Calculated properties

When PbSiP2 (#156) (-1.5% (0001) biaxial strain) is calculated with DFT (LDA), the average DOS within approximately ±0.2 eV of the Fermi level is 0.125 states/eV per atom.
We ran DFT-PBEsol on ordered Sn0.25Si0.5Ge0.25Se2 (#3) and found that its mean atomic volume is 29.8 Å3/atom.
We ran DFT-PBE on Li2NbBiO6 (lithium niobium bismuth oxide) (#148) and found that its calculated Eg is 1.27 eV.
We ran PET-MAD-S 1.6 (machine-learned potential) on indium suboxide (In2O) (#224) (remark: without LO-TO splitting) and found that its highest-frequency Γ mode without LO–TO splitting is 374 cm-1.
We ran revPBE on the Zn-Al compound ZnAl2 (#139) (at a pressure of 4 GPa) and found that its mean atomic volume is 15.6 Å3/atom.
When LiAg3Cl2Br2 (#99) (+1% axial strain in the [100] direction) is calculated with PET-OMAD-S (machine-learned potential), the mean atomic volume is 21.2 Å3/atom.
When SnSi2O6 (C222) (at 10 GPa) is calculated with DFT-PBE, the calculated minimum direct band gap is 3.163 eV.
When ordered Na0.5Li0.5S (#187) is calculated with PBEsol+D3(BJ), the heat of formation is -1.01 eV atom⁻¹.
We ran HSE06@PBE on gallium tantalate (GaTaO4) (#13) (keeping the InTaO4 lattice) and found that its calculated Eg is 4.59 eV. In experiments on unstrained GaTaO4 (P2/c), the band gap is 4.61 eV (powder, diffuse reflectance).
When the Sm-Y-Cd-Zn compound Sm2YCdZn4 (#166) is calculated with PET-OMat-S (machine-learned potential), the mean atomic volume is 22.4 Å3/atom.
When magnesium niobate (MgNb2O6) (#113) is calculated with DFT-PBE, the unit-cell parameter a is 4.759 angstrom, the c-axis lattice parameter is 9.375 angstrom, the crystallographic density Dx is 4.788 g/cc and the ⟨dNN⟩ is 1.935 angstrom. Measurements on MgNb2O6 (magnocolumbite, Pbcn) find a density of 4.99 g/cm³.
We ran rev-vdW-DF2 on GeSi2C2 (Imm2) and found that its average DOS within approximately ±0.2 eV of the Fermi level is 0.176 states/eV per atom.
We ran DFT-PBEsol on LaScS3 (lanthanum scandium sulfide) (#62) and found that its electron effective mass m* is 0.85 m0.
When a 2D sheet of MgSnBr6 (magnesium tin bromide) is calculated with DFT-r2SCAN, the E_vac − E_CBM is 5.24 eV.
When calcium trisulfide (CaS3) (#25) is calculated with DFT-PBEsol, the average Fermi velocity is 13.48 10⁵ m/s.
We ran SCAN on Ba2TiVO6 (P4/mmm) and found that its calculated Eg is 0.00 eV.
We ran PBE+D3(BJ) on ordered SbAsSe1.5Te1.5 (#6) ([100] axis strained by +2.4%, remaining dimensions unchanged) and found that its ⟨dNN⟩ is 2.674 angstrom, its distance from tellurium to the closest atom in its first coordination shell is 2.630 angstrom and its longest Te–X distance (X = first-shell neighbor) is 3.336 angstrom.
When ordered Hf0.25Zr0.75O2 (#111) (-3% (110) biaxial strain) is calculated with r2SCAN+D3(BJ), the energy difference ΔE with respect to the unstrained lattice is 17.62 meV/atom and the average in-plane stress (tensile positive) is -6.650 GPa.
We ran r2SCAN+rVV10 on InNbS4 (indium niobium sulfide) (#187) (+3% axial strain in the [11-20] direction) and found that its average DOS within approximately ±0.2 eV of the Fermi level is 0.970 states/eV per atom.
We ran mBJ on half-Heusler ScNiSb (F-43m) and found that its calculated minimum direct band gap is 1.157 eV.
When Fe7Ge4 (iron germanide) (#187) (+1% (11-20) biaxial strain) is calculated with DFT-PBE, the average DOS within approximately ±0.4 eV of the Fermi level is 0.835 states/eV per atom, the near-EF spin polarization is -32.33 %, the max. atomic spin moment ms is 2.406 μB, the energy difference ΔE with respect to the unstrained lattice is 1.997 meV/atom and the average in-plane stress (tensile positive) is 2.328 GPa.
We ran DFT-PBEsol on RuRhAl2 (Fm-3m) and found that its mean atomic volume is 13.1 Å3/atom.
We ran DFT-r2SCAN on 3R-ScCuO2 (at a pressure of 4.5 GPa) and found that its electron effective mass m* is 0.67 m0.
We ran MACE-MPA-0 (machine-learned potential) on the Ni-Ag-Pt compound NiAgPt2 (#166) and found that its lowest Γ-point phonon frequency excluding acoustic modes (imaginary reported as negative) is 51.10 cm-1.